Computed values

Crystal; Symmetry; System; Method; Remark; Result; experimental value
Br4 In1 Li1; Cmmm; -; PBE+D3(BJ); -; CBM effective mass 0.29 mₑ; -
Co1 Fe6 Pt1; P4/mmm; -3% uniaxial deformation along [110]; DFT-PBE; -; mean transverse strain ε_trans 1.130 %; -
Ge1 Ir1; Pnma; -; optB88-vdW; -; computed bandgap 0.00 eV; band gap = 0 eV (B13, MnP type, a metal, no gap)
ordered Ge0.5Si0.5O2; F-43m; -; DFT-PBEsol; -; "softest optical mode frequency at q = 0 (negative if unstable) -125.7 cm-1; mean high-frequency relative permittivity 2.173"; -
Cr1 Ge2 Si2 W1; Amm2; (100) in-plane biaxial strain of +1%; DFT (r2SCAN); doubtful; density of electronic states g(E) within roughly 0.2 eV on either side of the Fermi level 0.099 states/eV per atom; -
Pb3 Se2 Te1; C2/m; C2/m ordering; DFT-PBE; -; enthalpy of formation -0.50 eV/atom; -
MnSn; P213; -; DFT-PBEsol; -; enthalpy of formation 0.12 eV/atom; -
hcp Pd; P63/mmc; (10-10) in-plane biaxial strain of -1%; DFT-PBE; -; volume 15.3 Å^3/atom; unstrained Pd (Fm-3m): volume = 14.75 Å³/atom (diffraction)
As1 Ga1 La2 Ni2; Imm2; -; DFT-PBEsol; -; volume 20.4 Å^3/atom; -
Hf1 Ir1 Si4 Ti2; Pm; -; DFT-PBEsol; doubtful: it includes the strain energy of another functional's geometry; enthalpy of formation -0.68 eV/atom; -
N1 Ti1; -; under biaxial strain of -4.5% in the (001) plane, other dimensions fixed; DFT (LDA); -; softest optical mode frequency at q = 0 (negative if unstable) 543.3 cm-1; -
Co3 Mn3 Sn2; P-4m2; (001) in-plane biaxial strain of -2.4%; DFT-PBE; -; "density of electronic states g(E) within roughly 0.2 eV on either side of the Fermi level 0.994 states/eV per atom; near-E_F spin polarization -53.42 %; largest local magnetic moment (spin contribution) 3.102 μ_B"; -
Cd2Zn2S3Se; R3m; -; SevenNet-0+D3(BJ) (machine-learned potential); -; volume 23.0 Å^3/atom; -
Pb5C3Ge2; P3m1; at 1.5 GPa; DFT (r2SCAN); -; "lattice constant a 3.729 Å; unit-cell parameter c 19.08 Å; volumetric mass density 8.800 g/cm^3; average nearest-neighbour interatomic distance 2.437 Å; smallest first-neighbour distance of carbon 2.274 Å; longest center-to-vertex distance in the C coordination polyhedron 2.297 Å"; -
Br1 C2 I1 Sc2; -; atomically thin sheet, keeping the Y2C2IBr lattice; DFT-PBE; doubtful; workfunction 4.92 eV; -
F4 Na1 Y1; R-3m; +0.5% uniaxial deformation along [0001]; PET-MAD-S 1.6 (machine-learned potential); -; volume 13.9 Å^3/atom; -
ordered Ta0.5Nb0.5P; Imm2; +0.5% uniaxial deformation along [100]; DFT-PBE; -; "strain energy 0.267 meV atom⁻¹; stress along the uniaxial loading direction (positive for tension) 1.065 GPa"; -
In3AlP3Sb; Amm2; on the lattice of Ga3AlP3Sb; DFT-PBE; -; computed bandgap 0.72 eV; -
delafossite CuRhO2; R-3m; +1.6% uniaxial strain along [1-100]; DFT-PBEsol; -; volume 11.8 Å^3/atom; unstrained CuRhO2 (R-3m): volume = 11.71 Å³/atom (diffraction)
Al1 As1 Ni1 Pt1; Pmn21; (001) in-plane biaxial strain of +1.5%; PET-MAD-S 1.6 (machine-learned potential); -; volume 14.8 Å^3/atom; -
Ba1 Cl1 F1; P4/nmm; (100) in-plane biaxial strain of -1%; DFT-PBEsol; -; volume 22.2 Å^3/atom; unstrained Ba1 Cl1 F1 (P4/nmm): volume = 23.56 Å³/atom (diffraction)
FeGaF5; Cmcm; -; PBE+U; -; net magnetic moment μ 0.00 μB per atom; -
Hf1 O8 Ti2 Zr1; P2; -; DFT-PBEsol; -; directionally averaged hole effective mass (harmonic mean) 1.593 mₑ; -
Li2 O6 W1 Zr1; R3; -; mBJ; doubtful; directionally averaged hole effective mass (harmonic mean) 2.721 mₑ; -